DFT results

crystal & space group & functional & result & experiment \\
\hline
AlB2-type chromium diboride & P6/mmm, hexagonal & MS2 & mean atomic volume 7.7 Å³/atom & volume 7.82 Å³/atom (diffraction) \\
rock-salt lithium chloride & - & vdW-DF-cx & a-axis lattice constant 5.101 Å & a = 5.13 Å (cF8) \\
MgCu2-type Fe$_{2}$Zr & - & r²SCAN+D3 & compression modulus 139 GPa & bulk modulus 148.2 GPa \\
perovskite calcium tin oxide & - & LAK & polycrystalline shear modulus G 87.3 GPa; aggregate Young's modulus 222 GPa; isotropic Poisson ratio ν 0.271; elastic modulus C$_{11}$ 292 GPa; elastic modulus C$_{12}$ 97.4 GPa; elastic modulus C$_{13}$ 116 GPa & shear modulus 88 GPa (powder, ultrasonic interferometry) \\